Relaxed structures from a DFT study of Ag on Cd's site in CdTe (F-43m)

They can include metastable forms and reference structures, such as a clean host or a free molecule. Learned potentials proposed many of the starting structures, and made any amorphous part.

A periodic cell (AgCd26Te27, charge -1), relaxed in r2SCAN+rVV10 with forces of up to 0.10 eV/Å left:
54
Lattice="9.7754 0 -9.7754 0 9.7754 -9.7754 9.7754 9.7754 0" pbc="T T T"
Cd 12.997 13.015 -19.504
Cd 16.318 16.327 -19.507
Te 11.352 11.357 -17.968
Te 17.959 17.958 -17.957
Te 14.662 14.654 -17.93
Cd 13.003 9.832 -16.319
Cd 9.803 13.012 -16.329
Cd 16.287 13.042 -16.285
Cd 13.04 16.287 -16.289
Cd 19.507 16.329 -16.308
Cd 16.316 19.511 -16.318
Te 11.405 8.144 -14.675
Te 8.138 11.4 -14.677
Te 14.667 11.387 -14.662
Te 11.4 14.645 -14.675
Te 17.928 14.651 -14.659
Te 14.661 17.913 -14.663
Cd 13.031 6.528 -13.028
Cd 9.776 9.786 -13.046
Cd 16.322 9.818 -13.003
Cd 6.526 13.038 -13.022
Cd 13.043 13.04 -13.042
Cd 19.511 13.006 -13.001
Cd 9.84 16.316 -13.011
Cd 16.289 16.286 -13.038
Cd 13.016 19.518 -13.005
Te 11.402 4.872 -11.407
Te 8.141 8.143 -11.408
Te 14.673 8.14 -11.402
Te 4.873 11.407 -11.402
Te 11.403 11.404 -11.403
Te 17.966 11.354 -11.359
Te 8.149 14.679 -11.407
Te 14.657 14.659 -11.401
Te 11.372 17.96 -11.367
Ag 9.778 0.006 -9.775
Cd 9.776 6.514 -9.776
Cd 6.503 9.785 -9.774
Cd 13.047 9.786 -9.771
Cd 16.319 13.012 -9.828
Cd 9.777 13.064 -9.77
Cd 13.013 16.334 -9.809
Te 8.137 4.873 -8.154
Te 4.876 8.147 -8.139
Te 11.404 8.14 -8.143
Te 8.148 11.401 -8.144
Te 14.678 11.403 -8.145
Te 11.406 14.68 -8.141
Cd 6.528 6.533 -6.517
Cd 9.774 9.781 -6.495
Cd 13.029 13.037 -6.522
Te 4.89 4.884 -4.888
Te 8.153 8.134 -4.867
Te 11.41 11.4 -4.874

A periodic cell (AgCd26Te27, charge +1), relaxed in r2SCAN+rVV10:
54
Lattice="9.7754 0 -9.7754 0 9.7754 -9.7754 9.7754 9.7754 0" pbc="T T T"
Cd 13 13.038 -19.508
Cd 16.313 16.32 -19.534
Te 11.346 11.341 -17.976
Te 17.968 17.933 -17.963
Te 14.664 14.659 -17.921
Cd 9.759 6.548 -16.299
Cd 13.006 9.837 -16.314
Cd 16.287 13.042 -16.287
Te 11.412 8.139 -14.67
Te 8.156 11.393 -14.674
Te 14.667 11.388 -14.661
Te 11.406 14.65 -14.67
Te 17.918 14.657 -14.662
Te 14.662 17.927 -14.664
Cd 6.514 6.528 -13.035
Cd 13.035 6.531 -13.031
Cd 9.782 9.782 -13.037
Cd 16.32 9.822 -13.009
Cd 13.04 13.04 -13.04
Cd 19.512 13.03 -13.006
Cd 9.812 16.311 -13.017
Te 11.4 4.87 -11.406
Te 8.143 8.139 -11.406
Te 14.672 8.136 -11.407
Te 17.972 11.342 -11.354
Te 4.876 11.399 -11.387
Te 11.405 11.4 -11.404
Te 8.146 14.654 -11.409
Te 14.655 14.662 -11.408
Te 11.366 17.936 -11.359
Cd 9.774 6.522 -9.775
Cd 3.245 6.551 -9.78
Cd 6.512 9.782 -9.768
Cd 13.037 9.78 -9.78
Cd 16.315 13.033 -9.822
Cd 9.778 13.055 -9.77
Ag 9.775 19.538 -9.777
Te 8.137 4.871 -8.153
Te 14.674 11.393 -8.16
Te 4.878 8.144 -8.134
Te 11.402 8.136 -8.146
Te 8.147 11.398 -8.143
Te 11.409 14.656 -8.136
Cd 9.804 3.258 -6.553
Cd 6.547 0.005 -6.546
Cd 3.262 3.261 -6.515
Cd 6.523 6.539 -6.512
Cd 13.037 6.528 -6.515
Cd 9.77 9.779 -6.508
Te 4.89 4.872 -4.887
Te 8.15 8.132 -4.871
Te 11.395 11.394 -4.877
Cd 6.518 3.262 -3.256
Cd 3.236 0.011 -3.226

A periodic cell (AgCd26Te27, charge +1, net moment 2 μB), relaxed in r2SCAN+rVV10:
54
Lattice="9.7754 0 -9.7754 0 9.7754 -9.7754 9.7754 9.7754 0" pbc="T T T"
Cd 13.009 13.022 -19.522
Te 11.358 11.332 -17.969
Te 17.951 17.958 -17.954
Te 14.664 14.656 -17.922
Cd 9.769 6.555 -16.295
Cd 13.018 9.825 -16.305
Cd 9.797 13.018 -16.322
Cd 16.293 13.038 -16.293
Te 11.413 8.145 -14.665
Te 8.153 11.4 -14.669
Te 14.666 11.398 -14.659
Te 11.403 14.651 -14.668
Te 17.92 14.655 -14.662
Te 14.66 17.921 -14.664
Cd 6.516 6.528 -13.033
Cd 13.034 6.52 -13.031
Cd 9.778 9.78 -13.034
Cd 16.307 9.807 -13.02
Cd 6.522 13.041 -13.029
Cd 13.031 13.037 -13.034
Cd 19.533 13.019 -13.008
Cd 9.798 16.317 -13.021
Te 11.399 4.869 -11.4
Te 8.144 8.139 -11.406
Te 14.665 8.139 -11.409
Te 17.958 11.334 -11.365
Te 4.885 11.404 -11.393
Te 11.403 11.399 -11.404
Te 8.151 14.668 -11.401
Te 14.657 14.659 -11.406
Te 11.373 17.959 -11.374
Cd 9.774 6.52 -9.776
Cd 16.306 6.549 -9.765
Cd 3.25 6.557 -9.773
Cd 6.518 9.781 -9.771
Cd 13.033 9.776 -9.778
Cd 9.777 13.047 -9.773
Cd 16.312 13.022 -9.795
Ag 9.774 19.538 -9.776
Te 8.146 4.87 -8.153
Te 14.664 11.398 -8.156
Te 4.886 8.149 -8.135
Te 11.403 8.136 -8.146
Te 8.148 11.399 -8.144
Te 11.4 14.67 -8.147
Cd 6.532 0.008 -6.528
Cd 3.259 3.266 -6.516
Cd 6.523 6.527 -6.513
Cd 13.035 6.523 -6.516
Cd 9.774 9.777 -6.514
Te 4.89 4.877 -4.888
Te 8.147 8.139 -4.879
Te 11.397 11.399 -4.884
Cd 3.251 0.011 -3.239

A periodic cell (AgCd26Te27, net moment 1 μB), relaxed in r2SCAN+rVV10:
54
Lattice="9.7754 0 -9.7754 0 9.7754 -9.7754 9.7754 9.7754 0" pbc="T T T"
Cd 13.003 13.036 -19.504
Cd 16.324 16.328 -19.519
Te 11.358 11.357 -17.965
Te 17.972 17.946 -17.953
Te 14.67 14.663 -17.922
Cd 9.757 6.553 -16.293
Cd 6.546 9.771 -16.317
Cd 13.013 9.841 -16.307
Cd 16.289 13.042 -16.283
Cd 13.038 16.297 -16.289
Te 11.415 8.15 -14.665
Te 8.15 11.402 -14.674
Te 14.675 11.392 -14.651
Te 11.405 14.652 -14.669
Te 17.925 14.658 -14.658
Te 14.662 17.927 -14.662
Cd 6.515 6.522 -13.035
Cd 13.042 6.537 -13.023
Cd 3.241 9.776 -12.996
Cd 9.779 9.786 -13.037
Cd 16.332 9.825 -12.994
Cd 6.527 13.045 -13.024
Cd 13.042 13.04 -13.038
Cd 19.517 13.024 -13
Cd 9.828 16.316 -13.008
Te 11.405 4.878 -11.405
Te 8.141 8.145 -11.405
Te 14.68 8.145 -11.398
Te 4.88 11.409 -11.391
Te 11.404 11.405 -11.4
Te 8.153 14.67 -11.402
Te 14.656 14.665 -11.402
Te 11.374 17.947 -11.355
Te 17.977 11.356 -11.347
Cd 9.773 6.52 -9.776
Cd 3.251 6.557 -9.78
Ag 0.008 9.777 -9.767
Cd 6.512 9.788 -9.766
Cd 13.039 9.78 -9.775
Cd 16.316 13.029 -9.818
Cd 9.781 13.062 -9.765
Te 14.675 11.399 -8.153
Te 8.136 4.878 -8.149
Te 11.402 8.14 -8.143
Te 4.884 8.152 -8.13
Te 8.153 11.404 -8.139
Te 11.412 14.67 -8.132
Cd 9.804 3.255 -6.553
Cd 3.264 3.262 -6.513
Cd 6.531 6.543 -6.506
Cd 9.775 9.781 -6.497
Te 4.893 4.883 -4.885
Te 8.158 8.14 -4.86
Te 11.404 11.4 -4.87

A periodic cell (AgCd63Te64, charge +1), relaxed in r2SCAN+rVV10:
128
Lattice="-13.0339 0 13.0339 0 13.0339 13.0339 -13.0339 13.0339 0" pbc="T T T"
Cd -3.219 0.006 3.217
Cd -6.507 3.255 3.249
Cd -13.045 9.802 3.247
Cd -9.775 6.52 3.26
Cd -6.521 9.786 3.263
Te -4.885 4.877 4.887
Te -8.143 8.137 4.892
Te -11.393 11.406 4.88
Te -14.648 14.666 4.872
Cd -6.517 0.006 6.517
Cd -9.783 3.256 6.525
Cd -13.035 6.523 6.517
Cd -6.516 6.517 6.519
Cd -16.289 9.788 6.514
Cd -9.775 9.783 6.514
Cd -13.026 13.036 6.504
Cd -16.285 16.29 6.51
Te -8.147 4.878 8.149
Te -11.402 8.141 8.147
Te -4.887 8.136 8.146
Te -14.658 11.406 8.143
Te -8.142 11.398 8.145
Te -17.922 14.658 8.149
Te -11.404 14.659 8.142
Te -14.663 17.914 8.143
Cd -9.814 0.009 9.817
Cd -16.296 6.529 9.772
Cd -9.779 6.518 9.779
Cd -3.256 6.52 9.777
Cd -19.556 9.789 9.783
Cd -13.034 9.777 9.774
Cd -6.511 9.782 9.777
Cd -16.29 13.035 9.778
Cd -9.773 13.037 9.771
Cd -19.56 16.29 9.786
Cd -13.031 16.295 9.775
Cd -9.774 19.557 9.782
Te -11.407 4.875 11.404
Te -14.663 8.142 11.407
Te -8.146 8.14 11.402
Te -17.925 11.409 11.412
Te -11.404 11.401 11.402
Te -4.876 11.403 11.395
Te -21.198 14.669 11.427
Te -14.663 14.66 11.406
Te -8.143 14.658 11.402
Te -17.924 17.915 11.406
Te -11.405 17.918 11.409
Te -14.662 21.177 11.4
Cd -19.554 6.525 13.035
Cd -13.036 6.512 13.033
Cd -6.516 6.524 13.035
Cd -22.827 9.804 13.03
Cd -16.295 9.778 13.036
Cd -9.777 9.777 13.031
Cd -19.564 13.038 13.046
Cd -13.034 13.035 13.034
Cd -6.505 13.033 13.025
Ag -0.002 13.031 13.032
Cd -16.293 16.295 13.038
Cd -9.773 16.293 13.033
Cd -13.032 19.567 13.037
Cd -16.272 22.832 13.042
Cd -22.845 16.293 13.08
Te -24.482 14.62 14.626
Te -4.871 14.666 14.643
Te -14.618 24.445 14.62
Te -14.668 4.875 14.659
Te -17.925 8.143 14.667
Te -11.408 8.143 14.661
Te -21.19 11.409 14.679
Te -14.666 11.401 14.665
Te -8.147 11.403 14.656
Te -17.924 14.66 14.669
Te -11.405 14.659 14.664
Te -21.181 17.926 14.667
Te -14.66 17.918 14.665
Te -8.142 17.914 14.665
Te -17.918 21.181 14.661
Te -11.401 21.18 14.671
Cd -16.291 6.519 16.289
Cd -9.776 6.529 16.296
Cd -13.037 9.776 16.293
Cd -6.512 9.788 16.286
Cd -16.294 13.037 16.298
Cd -9.779 13.033 16.29
Cd -22.834 13.091 16.274
Cd -26.032 16.291 16.259
Cd -19.553 16.301 16.297
Cd -13.035 16.294 16.296
Cd -16.287 19.561 16.29
Te -14.666 8.14 17.923
Te -17.92 11.4 17.929
Te -11.412 11.403 17.923
Te -21.177 14.665 17.927
Te -14.663 14.658 17.929
Te -8.146 14.657 17.92
Te -24.44 17.924 17.92
Te -17.919 17.93 17.921
Te -11.404 17.915 17.927
Te -21.176 21.192 17.922
Te -14.661 21.183 17.923
Te -17.908 24.448 17.907
Cd -22.811 16.3 19.547
Cd -13.034 6.522 19.55
Cd -16.289 9.783 19.559
Cd -9.777 9.789 19.553
Cd -19.551 13.044 19.552
Cd -13.042 13.032 19.566
Cd -16.296 16.297 19.553
Cd -19.551 19.561 19.55
Te -14.668 11.399 21.194
Te -17.921 14.658 21.179
Te -11.42 14.667 21.197
Te -21.182 17.927 21.178
Te -14.668 17.926 21.178
Te -24.433 21.176 21.178
Te -17.927 21.193 21.178
Te -21.194 24.449 21.196
Cd -16.268 13.078 22.829
Cd -19.551 16.296 22.803
Cd -13.08 16.289 22.837
Cd -26.046 22.826 22.824
Te -17.927 17.926 24.433
Te -21.182 21.185 24.443
Te -14.626 14.618 24.474
Te -24.482 24.446 24.481
Cd -16.266 16.289 26.017

A periodic cell (AgCd63Te64, net moment 1 μB), relaxed in r2SCAN+rVV10:
128
Lattice="-13.0339 0 13.0339 0 13.0339 13.0339 -13.0339 13.0339 0" pbc="T T T"
Cd -13.05 9.805 3.249
Cd -6.508 3.256 3.251
Cd -9.777 6.525 3.26
Te -4.887 4.883 4.888
Te -8.143 8.143 4.894
Te -11.392 11.411 4.879
Te -14.654 14.668 4.872
Cd -6.517 0.006 6.518
Cd -9.782 3.257 6.527
Cd -3.252 3.257 6.509
Cd -13.035 6.522 6.519
Cd -6.514 6.521 6.521
Cd -16.29 9.786 6.517
Cd -9.777 9.789 6.515
Cd -13.029 13.04 6.498
Te -8.146 4.883 8.148
Te -11.401 8.144 8.146
Te -4.884 8.142 8.15
Te -14.658 11.412 8.143
Te -8.139 11.403 8.149
Te -17.924 14.664 8.148
Te -11.407 14.663 8.142
Te -14.664 17.918 8.144
Cd -6.524 3.261 9.787
Cd -16.294 6.524 9.772
Cd -9.779 6.518 9.781
Cd -19.555 9.786 9.783
Cd -13.036 9.777 9.773
Cd -6.507 9.786 9.782
Cd -22.842 13.033 9.816
Cd -16.292 13.038 9.778
Cd -9.775 13.039 9.771
Cd -13.031 16.3 9.776
Cd -16.284 19.56 9.782
Te -11.405 4.879 11.404
Te -14.663 8.144 11.407
Te -8.143 8.143 11.403
Te -17.925 11.411 11.412
Te -11.405 11.402 11.403
Te -4.873 11.406 11.401
Te -21.195 14.672 11.42
Te -14.663 14.665 11.408
Te -8.144 14.659 11.405
Te -17.921 17.921 11.409
Te -11.407 17.927 11.411
Te -14.659 21.189 11.401
Ag -13.034 0.005 13.033
Cd -19.553 6.524 13.035
Cd -13.036 6.507 13.033
Cd -6.516 6.524 13.038
Cd -22.825 9.807 13.027
Cd -16.295 9.779 13.036
Cd -9.777 9.775 13.032
Cd -19.567 13.042 13.043
Cd -13.034 13.037 13.036
Cd -6.504 13.034 13.029
Cd -16.292 16.3 13.041
Cd -9.774 16.297 13.033
Cd -13.032 19.578 13.038
Cd -22.843 16.289 13.077
Cd -16.267 22.837 13.053
Te -24.476 14.627 14.628
Te -14.618 24.455 14.627
Te -14.67 4.879 14.66
Te -17.928 8.149 14.669
Te -11.409 8.143 14.662
Te -21.189 11.414 14.678
Te -14.665 11.403 14.668
Te -8.148 11.403 14.658
Te -17.922 14.662 14.668
Te -11.404 14.662 14.666
Te -4.874 14.668 14.651
Te -21.179 17.927 14.665
Te -14.655 17.926 14.665
Te -8.143 17.918 14.667
Te -17.917 21.181 14.661
Te -11.401 21.188 14.673
Cd -13.002 3.251 16.255
Cd -16.291 6.52 16.288
Cd -9.777 6.523 16.295
Cd -19.556 9.791 16.297
Cd -13.035 9.777 16.296
Cd -6.512 9.783 16.287
Cd -16.294 13.04 16.3
Cd -9.777 13.034 16.294
Cd -3.224 13.029 16.255
Cd -22.831 13.093 16.275
Cd -19.552 16.302 16.297
Cd -13.035 16.297 16.299
Cd -16.288 19.56 16.294
Te -14.667 8.144 17.926
Te -17.918 11.403 17.931
Te -11.411 11.406 17.927
Te -21.173 14.668 17.93
Te -14.661 14.66 17.93
Te -8.146 14.661 17.922
Te -24.444 17.924 17.92
Te -17.915 17.924 17.925
Te -11.402 17.919 17.928
Te -21.176 21.188 17.92
Te -14.66 21.185 17.926
Te -17.914 24.446 17.913
Cd -13.033 6.521 19.549
Cd -22.812 16.3 19.545
Cd -16.283 9.789 19.565
Cd -9.775 9.784 19.553
Cd -19.548 13.046 19.555
Cd -13.039 13.035 19.573
Cd -16.293 16.296 19.559
Cd -19.551 19.557 19.551
Te -14.662 11.403 21.2
Te -17.919 14.659 21.182
Te -11.413 14.668 21.197
Te -21.182 17.921 21.178
Te -14.661 17.925 21.181
Te -24.434 21.175 21.177
Te -17.926 21.191 21.18
Te -21.189 24.448 21.191
Cd -16.263 13.079 22.837
Cd -19.548 16.294 22.804
Cd -13.074 16.282 22.84
Cd -22.805 19.557 22.814
Cd -26.033 22.83 22.828
Te -17.928 17.928 24.435
Te -21.181 21.185 24.445
Te -14.626 14.627 24.477
Te -24.475 24.455 24.483
Cd -16.269 16.284 26.021

A periodic cell (AgCd63Te64, charge -1), relaxed in r2SCAN+rVV10:
128
Lattice="-13.0339 0 13.0339 0 13.0339 13.0339 -13.0339 13.0339 0" pbc="T T T"
Cd -6.519 6.519 0
Te -4.891 4.888 4.886
Te -8.146 8.145 4.888
Te -11.403 11.405 4.873
Te -14.667 14.665 4.87
Cd -6.517 0 6.517
Cd -3.253 3.252 6.506
Cd -13.035 6.516 6.517
Cd -6.516 6.519 6.518
Cd 0.002 6.515 6.515
Cd -9.783 9.785 6.505
Cd -13.035 13.038 6.492
Cd -6.517 13.036 6.518
Te -8.145 4.886 8.146
Te -11.399 8.147 8.143
Te -4.884 8.147 8.148
Te -14.662 11.408 8.14
Te -8.146 11.4 8.146
Te -17.925 14.67 8.146
Te -11.408 14.661 8.141
Te -14.668 17.921 8.145
Cd -9.783 6.508 9.781
Cd -13.038 9.773 9.769
Cd -6.507 9.784 9.783
Cd -16.297 13.032 9.771
Cd -9.773 13.037 9.772
Cd -19.56 16.287 9.786
Cd -13.031 16.297 9.773
Cd -16.28 19.563 9.785
Te -11.404 4.875 11.402
Te -14.663 8.143 11.405
Te -8.145 8.145 11.399
Te -17.928 11.408 11.408
Te -11.405 11.402 11.402
Te -4.873 11.404 11.403
Te -21.197 14.667 11.405
Te -14.665 14.663 11.402
Te -8.143 14.66 11.407
Te -17.919 17.923 11.399
Te -11.408 17.93 11.408
Te -14.663 21.2 11.403
Cd -13.035 6.496 13.032
Cd -6.516 6.517 13.034
Cd -16.298 9.773 13.03
Cd -9.772 9.773 13.035
Ag -26.06 13.032 13.032
Cd -19.575 13.038 13.034
Cd -13.034 13.033 13.033
Cd -6.493 13.037 13.034
Cd -16.293 16.297 13.037
Cd -9.774 16.296 13.031
Cd -13.031 19.583 13.036
Cd -22.841 16.268 13.075
Cd -16.264 22.841 13.075
Te -24.473 14.63 14.628
Te -14.628 24.474 14.629
Te -14.668 4.875 14.66
Te -17.926 8.149 14.669
Te -11.408 8.141 14.659
Te -21.194 11.408 14.668
Te -14.664 11.401 14.663
Te -8.14 11.408 14.658
Te -17.925 14.661 14.661
Te -11.403 14.661 14.665
Te -4.871 14.665 14.664
Te -21.179 17.922 14.658
Te -14.657 17.928 14.66
Te -8.148 17.923 14.669
Te -17.922 21.178 14.658
Te -11.402 21.204 14.668
Cd -16.287 6.509 16.283
Cd -19.561 9.787 16.287
Cd -13.031 9.772 16.296
Cd -16.294 13.037 16.296
Cd -9.771 13.03 16.296
Cd -22.839 13.08 16.265
Cd -26.034 16.264 16.257
Cd -19.557 16.294 16.293
Cd -13.036 16.295 16.296
Cd -6.508 16.285 16.281
Cd -22.81 19.544 16.292
Cd -16.294 19.556 16.294
Cd -9.785 19.564 16.283
Cd -19.546 22.808 16.291
Cd -13.077 22.841 16.269
Cd -16.266 26.026 16.263
Te -14.669 8.144 17.922
Te -17.92 11.4 17.924
Te -11.407 11.408 17.928
Te -21.178 14.66 17.924
Te -14.659 14.66 17.928
Te -8.143 14.668 17.92
Te -24.445 17.919 17.917
Te -17.92 17.918 17.922
Te -11.398 17.922 17.921
Te -21.181 21.177 17.918
Te -14.66 21.178 17.924
Te -17.925 24.441 17.922
Cd -22.811 16.295 19.543
Cd -16.296 22.808 19.545
Cd -16.28 9.785 19.563
Cd -13.033 13.035 19.578
Cd -16.292 16.294 19.559
Cd -9.782 16.284 19.559
Cd -19.551 19.55 19.55
Cd -22.805 22.809 19.555
Te -14.66 11.401 21.2
Te -17.921 14.658 21.18
Te -11.401 14.665 21.196
Te -21.181 17.918 21.18
Te -14.657 17.92 21.181
Te -24.437 21.175 21.175
Te -17.922 21.178 21.182
Te -21.178 24.442 21.179
Cd -16.262 13.073 22.838
Cd -19.545 16.292 22.807
Cd -13.073 16.262 22.841
Cd -16.293 19.544 22.808
Cd -22.804 19.557 22.809
Cd -26.016 22.834 22.836
Cd -19.556 22.808 22.809
Cd -22.834 26.03 22.837
Te -17.926 17.924 24.441
Te -21.181 21.182 24.445
Te -14.627 14.626 24.474
Te -24.466 24.471 24.47
Cd -16.265 16.264 26.02
Cd -22.834 22.845 26.031

A periodic cell (AgCd26Te27, charge +1), relaxed in HSE06:
54
Lattice="9.7754 0 -9.7754 0 9.7754 -9.7754 9.7754 9.7754 0" pbc="T T T"
Te 11.364 11.357 -17.957
Te 17.956 17.908 -17.95
Te 14.664 14.661 -17.918
Cd 9.772 6.537 -16.293
Cd 13.011 9.829 -16.309
Cd 16.289 13.039 -16.288
Te 11.413 8.138 -14.666
Te 8.155 11.396 -14.671
Te 14.665 11.392 -14.662
Te 11.409 14.654 -14.669
Te 17.915 14.66 -14.663
Te 14.661 17.931 -14.664
Cd 6.517 6.534 -13.032
Cd 13.039 6.53 -13.034
Cd 9.784 9.781 -13.036
Cd 16.315 9.817 -13.015
Cd 13.038 13.037 -13.038
Cd 19.518 13.039 -13.011
Cd 9.793 16.303 -13.025
Te 11.404 4.875 -11.409
Te 8.146 8.144 -11.403
Te 14.67 8.136 -11.41
Te 4.879 11.4 -11.39
Te 11.404 11.398 -11.404
Te 17.954 11.358 -11.372
Te 8.145 14.648 -11.408
Te 14.656 14.664 -11.41
Te 11.375 17.91 -11.373
Cd 3.252 6.54 -9.77
Cd 9.774 6.521 -9.775
Cd 16.305 6.535 -9.771
Cd 6.514 9.782 -9.765
Cd 13.037 9.778 -9.782
Cd 9.778 13.048 -9.771
Cd 16.312 13.041 -9.812
Ag 9.774 19.539 -9.777
Cd 13.006 3.267 -9.739
Te 14.671 11.396 -8.159
Te 8.137 4.876 -8.148
Te 4.883 8.141 -8.134
Te 11.4 8.141 -8.149
Te 8.147 11.397 -8.144
Te 11.41 14.649 -8.138
Cd 6.545 0.017 -6.544
Cd 3.265 3.263 -6.512
Cd 9.801 3.265 -6.546
Cd 6.519 6.535 -6.509
Cd 13.034 6.532 -6.518
Cd 9.768 9.778 -6.509
Te 4.889 4.87 -4.886
Te 8.145 8.133 -4.876
Te 11.395 11.396 -4.879
Cd 6.517 3.264 -3.258
Cd 3.236 0.02 -3.228

A periodic cell (AgCd26Te27, net moment 1 μB), relaxed in HSE06:
54
Lattice="9.7754 0 -9.7754 0 9.7754 -9.7754 9.7754 9.7754 0" pbc="T T T"
Ag 9.783 9.78 -19.543
Cd 13.009 13.041 -19.512
Cd 16.312 16.315 -19.533
Te 11.378 11.374 -17.945
Te 14.67 14.664 -17.916
Te 17.958 17.918 -17.939
Cd 9.773 6.54 -16.284
Cd 13.018 9.832 -16.302
Cd 16.291 13.04 -16.283
Te 11.417 8.148 -14.659
Te 8.152 11.406 -14.666
Te 14.672 11.397 -14.654
Te 11.409 14.656 -14.666
Te 17.922 14.663 -14.659
Te 14.663 17.927 -14.662
Cd 9.749 3.26 -13.005
Cd 6.52 6.526 -13.029
Cd 13.042 6.534 -13.027
Cd 3.244 9.791 -13.001
Cd 9.782 9.785 -13.035
Cd 16.323 9.819 -13.003
Cd 13.041 13.038 -13.036
Cd 9.807 16.307 -13.019
Te 11.409 4.885 -11.406
Te 8.146 8.149 -11.402
Te 14.674 8.144 -11.403
Te 4.886 11.411 -11.391
Te 11.404 11.404 -11.4
Te 17.957 11.375 -11.368
Te 8.151 14.66 -11.403
Te 14.657 14.666 -11.405
Te 11.386 17.919 -11.368
Cd 3.26 6.543 -9.767
Cd 9.774 6.52 -9.775
Cd 6.515 9.786 -9.764
Cd 13.038 9.78 -9.777
Cd 16.314 13.037 -9.807
Cd 9.782 13.053 -9.765
Te 14.669 11.403 -8.152
Te 8.138 4.885 -8.144
Te 11.4 8.144 -8.146
Te 4.889 8.151 -8.128
Te 8.152 11.403 -8.14
Te 11.414 14.66 -8.132
Cd 6.543 0.013 -6.537
Cd 3.268 3.267 -6.508
Cd 9.801 3.261 -6.545
Cd 6.526 6.538 -6.505
Cd 13.034 6.525 -6.518
Cd 9.774 9.78 -6.501
Te 4.893 4.885 -4.883
Te 8.151 8.14 -4.87
Te 11.404 11.404 -4.877
Cd 6.522 3.272 -3.253

A periodic cell (AgCd26Te27, charge -1), relaxed in HSE06:
54
Lattice="9.7754 0 -9.7754 0 9.7754 -9.7754 9.7754 9.7754 0" pbc="T T T"
Cd 13.003 13.017 -19.511
Cd 16.315 16.322 -19.512
Te 11.373 11.376 -17.95
Te 14.662 14.654 -17.928
Te 17.938 17.936 -17.937
Cd 13.006 9.825 -16.316
Cd 9.801 13.014 -16.324
Cd 16.287 13.042 -16.284
Cd 13.039 16.289 -16.29
Cd 19.513 16.324 -16.306
Cd 16.313 19.52 -16.313
Te 11.406 8.141 -14.669
Te 8.136 11.404 -14.67
Te 14.665 11.388 -14.662
Te 11.399 14.647 -14.673
Te 17.927 14.653 -14.66
Te 14.662 17.915 -14.664
Cd 13.032 6.529 -13.03
Cd 9.776 9.786 -13.047
Cd 16.32 9.814 -13.006
Cd 6.524 13.042 -13.025
Cd 13.042 13.04 -13.041
Cd 19.517 13.011 -13.005
Cd 9.828 16.315 -13.013
Cd 16.29 16.289 -13.037
Cd 13.019 19.524 -13.009
Te 11.406 4.878 -11.41
Te 8.144 8.144 -11.405
Te 14.668 8.138 -11.405
Te 4.88 11.408 -11.407
Te 11.402 11.401 -11.402
Te 17.946 11.375 -11.379
Te 8.146 14.67 -11.408
Te 14.66 14.657 -11.4
Te 11.392 17.938 -11.388
Cd 9.775 6.512 -9.776
Cd 6.503 9.786 -9.773
Cd 13.048 9.785 -9.772
Cd 16.316 13.015 -9.817
Cd 9.777 13.062 -9.77
Cd 13.017 16.327 -9.805
Te 8.136 4.878 -8.148
Te 4.882 8.143 -8.139
Te 11.402 8.142 -8.146
Te 8.15 11.4 -8.146
Te 14.669 11.405 -8.141
Te 11.408 14.672 -8.139
Cd 3.257 3.266 -6.519
Cd 6.524 6.531 -6.516
Cd 9.776 9.782 -6.497
Te 4.889 4.885 -4.887
Te 8.149 8.134 -4.875
Te 11.413 11.404 -4.88
Ag 0.001 0.002 0.001

A periodic cell (AgCd26Te27, charge +1, net moment 2 μB), relaxed in HSE06:
54
Lattice="9.7754 0 -9.7754 0 9.7754 -9.7754 9.7754 9.7754 0" pbc="T T T"
Cd 13.021 13.026 -19.535
Te 11.383 11.342 -17.943
Te 14.665 14.658 -17.919
Te 17.925 17.945 -17.935
Cd 9.784 6.548 -16.289
Cd 13.033 9.807 -16.291
Cd 9.787 13.023 -16.309
Te 11.413 8.144 -14.655
Te 8.149 11.401 -14.659
Te 14.666 11.409 -14.659
Te 11.406 14.654 -14.665
Te 17.918 14.657 -14.663
Te 14.661 17.911 -14.664
Cd 9.776 3.249 -13.02
Cd 6.522 6.531 -13.027
Cd 9.777 9.782 -13.03
Cd 16.289 9.787 -13.038
Cd 13.025 13.035 -13.03
Te 11.401 4.873 -11.399
Te 8.147 8.143 -11.403
Te 14.655 8.138 -11.41
Te 17.934 11.339 -11.392
Te 4.894 11.403 -11.399
Te 11.4 11.398 -11.401
Te 8.149 14.662 -11.403
Te 14.658 14.659 -11.407
Te 11.392 17.947 -11.4
Cd 6.527 3.251 -9.774
Cd 3.258 6.55 -9.757
Cd 9.775 6.525 -9.775
Cd 16.296 6.541 -9.781
Cd 6.523 9.782 -9.772
Cd 13.028 9.777 -9.778
Cd 9.776 13.044 -9.774
Ag 9.776 19.543 -9.773
Te 8.148 4.875 -8.15
Te 14.653 11.397 -8.151
Te 4.897 8.146 -8.136
Te 11.401 8.139 -8.148
Te 8.151 11.398 -8.147
Te 11.401 14.664 -8.146
Cd 6.516 0.025 -6.512
Cd 3.262 3.274 -6.513
Cd 6.519 6.52 -6.51
Cd 13.029 6.526 -6.522
Cd 9.774 9.778 -6.518
Cd 6.522 13.036 -6.523
Te 4.889 4.878 -4.887
Te 8.145 8.138 -4.891
Te 11.402 11.399 -4.894
Cd 3.266 0.028 -3.256
Cd 6.521 3.273 -3.256
Cd 3.262 6.516 -3.259
Cd 9.779 6.536 -3.257
